Calculations on chalcopyrite copper indium sulfide (#122) with DFT-PBE yield a lattice parameter along the a axis of 5.571 Å, a c of 11.22 Å, a theoretical density of 4.625 g/cm3, a mean nearest-neighbor separation of 2.374 Å and a minimum interatomic distance of 2.327 Å. As measured, it has a = 5.528, c = 11.08 Å (chalcopyrite, 298 K) and a density of 4.75 g/cm³ (chalcopyrite).
With DFT (LDA), we obtain for Sn$_\text{Ga}$ in ordered Ga$_{0.5}$Al$_{1.5}$O$_3$ (#146) (1 of 4 replaced) a lattice parameter along the a axis of 4.840 Å, a c of 13.04 Å, a mean distance between the dopant and its 6 nearest neighbours of 2.167 Å and a relative change in volume per atom of 2.675 %.
With DFT-PBEsol, we obtain for ordered Ga$_{0.125}$Al$_{0.875}$N (#6) a lattice parameter along the a axis of 7.371 Å, a unit-cell edge length b of 3.122 Å and a c of 7.373 Å.
With DFT-PBEsol, we obtain for HfZrO4 (P21/m) a lattice parameter along the a axis of 6.268 Å, a unit-cell edge length b of 3.571 Å, a c of 6.269 Å, a theoretical density of 8.440 g/cm3, a mean nearest-neighbor separation of 2.065 Å and a conventional unit cell angle β of 110.6 °.
Calculations on Ni$_\text{Co}$ in VCoSi (#119) (doped with 25% nickel, biaxially strained by -1% in the ordered crystal's own (001) plane) with DFT-PBEsol yield a lattice parameter along the a axis of 3.753 Å, a c of 5.429 Å, a mean distance between the dopant and its 8 nearest neighbours of 2.329 Å and a relative change in volume per atom of 0.418 %.
Calculations on CaIrO3-type sodium magnesium fluoride with DFT-PBEsol yield a lattice parameter along the a axis of 3.002 Å, a unit-cell edge length b of 10.05 Å and a c of 7.362 Å.
With DFT-r2SCAN, we obtain for Rb$_3$CuO$_2$ (#14) a lattice parameter along the a axis of 6.735 Å, a unit-cell edge length b of 9.679 Å and a c of 9.407 Å. Experimentally, it has a = 9.319, b = 9.658, c = 6.759 Å (X-ray diffraction, on the paper's own axes).
Calculations on B1 zirconium carbide with DFT-PBEsol yield a lattice parameter along the a axis of 4.669 Å, a theoretical density of 6.737 g/cm3, a mean nearest-neighbor separation of 2.334 Å and a minimum interatomic distance of 2.334 Å. In the lab, ZrC (Fm-3m) shows a = 4.693 Å (fcc) and a density of 6730 kg/m³.